First-principles data

Q: What does GW (G0W0@PBEsol) give for orthorhombic Al3GaP2As2 in No. 42?
A: The calculated minimum direct band gap is 2.062 eV.

Q: What does HSE06@PBE give for trigonal Mg3Zn3S5Se in No. 156?
A: The calculated minimum direct band gap is 2.882 eV.

Task: estimate the GW (G0W0@PBE) result for alpha-CsCl in No. 221 ((001) biaxial strain, ε∥ = +1.5%, ε⊥ = 0).
Answer: calculated minimum direct band gap 7.325 eV
As measured, unstrained CsCl (Pm-3m) has a band gap of 8.0 eV.

Q: What does HSE06 hybrid DFT give for orthorhombic CsGeClI2 in No. 47?
A: The calculated minimum direct band gap is 2.601 eV.

Q: What does r2SCAN meta-GGA give for KBiHf2O6 in Pmm2?
A: The calculated minimum direct band gap is 3.681 eV.

Q: What does DFT (PBE) give for hexagonal SiSn in No. 186 (-0.5% equibiaxial strain in (0001))?
A: The calculated minimum direct band gap is 0.189 eV.

Q: What does HSE06@PBE give for monoclinic MgZn7Te8 (magnesium zinc telluride) in No. 6 (uniaxially strained by +2.4% along [100])?
A: The calculated minimum direct band gap is 2.121 eV.

Task: estimate the GLLB-SC result for trigonal InGaN2 (indium gallium nitride) in No. 156 (uniaxially strained by -0.5% along [0001]).
Answer: calculated minimum direct band gap 0.976 eV
Experiment gives In0.5Ga0.5N (alloy, wurtzite, P63mc) a band gap of 1.75 eV (film, 295 K, optical absorption).

Q: What does r2SCAN+rVV10 give for hexagonal WS2 (tungsten sulfide) in No. 194 (using the WSe2 cell parameters)?
A: The calculated minimum direct band gap is 1.458 eV.
In the lab, unstrained WS2 (P63/mmc) shows a smallest direct gap of 1.98 eV (300 K, A exciton transition energy, exciton binding not added).

Task: estimate the PBE0 result for tetragonal NaLaTi2O6 (sodium lanthanum titanium oxide) in No. 121.
Answer: calculated minimum direct band gap 4.362 eV

Task: estimate the DFT-LDA result for monoclinic GaScN2 (gallium scandium nitride) in No. 8 (using the GaAlN2 cell parameters).
Answer: calculated minimum direct band gap 3.414 eV

Q: What does DFT (PBEsol) give for tetragonal LiNbO3 (lithium niobium oxide) in No. 99 ([001]–[110] shear strain: +1.12%)?
A: The calculated minimum direct band gap is 2.604 eV.
Measurements on unstrained LiNbO3 (R3c) find a smallest direct gap of 3.8 eV (single crystal, optical absorption).

Task: estimate the GLLB-SC result for rock-salt CaS in No. 225 (under uniaxial strain of +2% in the [001] direction, other dimensions fixed).
Answer: calculated minimum direct band gap 5.536 eV
In experiments on unstrained CaS (Fm-3m), the smallest direct gap is 5.3 eV.

Q: What does HSE06@PBE give for GaAlN2 in P3m1 (+1.2% uniaxial strain along [1-100])?
A: The calculated minimum direct band gap is 3.807 eV.

Task: estimate the PBE0@PBE result for monoclinic Sn3HfO8 (tin hafnium oxide) in No. 12.
Answer: calculated minimum direct band gap 4.090 eV

Q: What does HSE06 hybrid DFT give for cubic SrTiO3 in Pm-3m (+2% uniaxial strain along [110])?
A: The calculated minimum direct band gap is 3.586 eV.
Experiment gives unstrained SrTiO3 (cubic perovskite, Pm-3m) a smallest direct gap of 3.75 eV (Γ-Γ).

Q: What does HSE06 hybrid DFT give for wurtzite GaAs in No. 186?
A: The calculated minimum direct band gap is 1.137 eV.
Experimentally, GaAs (cubic, F-43m) has a band gap of 1.4 eV (298 K).

Task: estimate the HSE06 hybrid DFT result for monoclinic In3TeSeS in No. 8 ((100) biaxial strain, ε∥ = +2%, ε⊥ = 0) (remark: doubtful: the step to a band edge, which was taken from another method's bands, may not hold here).
Answer: calculated minimum direct band gap 0.933 eV

Q: What does DFT (PBEsol) give for monoclinic Si2GeO6 in No. 5 (+0.8% equibiaxial strain in (010))?
A: The calculated minimum direct band gap is 4.644 eV.

Q: What does DFT (PBEsol) give for AlBN2 in P3m1 (-3% biaxial strain in the (0001) plane)?
A: The calculated minimum direct band gap is 3.683 eV.

Task: estimate the HSE06@PBE result for cubic perovskite BaZrO3 (Amm2 starting geometry).
Answer: calculated minimum direct band gap 5.304 eV
Experimentally, it has a smallest direct gap of 4.86 eV (cubic perovskite, UV-visible transmittance).

Q: What does HSE06@PBE give for orthorhombic BC2N in No. 25 ((100) biaxial strain, ε∥ = -2.25%, ε⊥ = 0)?
A: The calculated minimum direct band gap is 3.175 eV.

Q: What does HSE06 hybrid DFT give for trigonal Ga4Se3S in No. 156?
A: The calculated minimum direct band gap is 1.679 eV.

Q: What does HSEsol give for orthorhombic ScPb2TaO6 (scandium lead tantalum oxide) in No. 25?
A: The calculated minimum direct band gap is 3.716 eV.

Task: estimate the GW (G0W0@PBEsol) result for Ca2ZrTiO6 in P4mm.
Answer: calculated minimum direct band gap 5.076 eV

Q: What does HSE06 hybrid DFT give for monoclinic WTeO6 in No. 4?
A: The calculated minimum direct band gap is 2.715 eV.

Q: What does r2SCAN meta-GGA give for orthorhombic PbZrO3 (lead zirconium oxide) in No. 38?
A: The calculated minimum direct band gap is 3.353 eV.

Task: estimate the DFT (PBEsol) result for MgHgS2 in P-4m2 (-3.6% biaxial strain in the (001) plane, other dimensions held).
Answer: calculated minimum direct band gap 1.229 eV

Q: What does GLLB-SC give for trigonal Se in No. 152 (uniaxially strained by +1% along [11-20])?
A: The calculated minimum direct band gap is 1.701 eV.
Experiment gives unstrained Se (P3221) a smallest direct gap of 1.95 eV (at an unstated temperature).

Q: What does HSE06@PBE give for tetragonal ZnIn2S4 (zinc indium sulfide) in No. 82?
A: The calculated minimum direct band gap is 2.574 eV.
When ZnIn2S4 (hexagonal, P63mc) is measured, the band gap is 2.4 eV (powder, UV-vis diffuse reflectance).

Task: estimate the DFT (PBE) result for rhombohedral Ca4PtO6 (calcium platinum oxide) in No. 167 (using the Sr4PtO6 cell parameters).
Answer: calculated minimum direct band gap 2.233 eV

Q: What does GLLB-SC give for a freestanding sheet of ZrAsBr (in-plane uniaxial ε = +2.4%, ⊥ shortest lattice translation)?
A: The calculated minimum direct band gap is 2.776 eV.